Q: What does r²SCAN give for FeMnSn4 (I422, #97)?
A: The magnetic moment is 0.00 μB per atom.

Q: What does r²SCAN give for Cs6Fe4O9 (C2)?
A: The cell volume per atom is 20.8 A^3/atom.

Q: What does PBE give for L11 CoPt (R-3m)?
A: The cell volume per atom is 13.6 A^3/atom.
Experimentally, CoPt (P4/mmm) has a volume of 13.34 Å³/atom (diffraction).

Task: estimate the PBE result for Pt2TbZn (P6_3/mmc, #194).
Answer: formation energy per atom -0.96 eV per atom

Task: estimate the r2SCAN+U result for F10Fr2Rb2V3 (C2/m, #12).
Answer: cell volume per atom 18.4 A^3/atom

Task: estimate the HSE06 result for InMg2N4Sb (Pmn2_1, #31).
Answer: calculated band gap 2.24 eV

Q: What does r²SCAN give for HKO3Se (P-1, #2)?
A: The magnetic moment is 0.00 μB per atom.

Task: estimate the r²SCAN result for CoNiSi2U (P4/nmm, #129).
Answer: shear modulus G 89 GPa and modulus of elasticity 225 GPa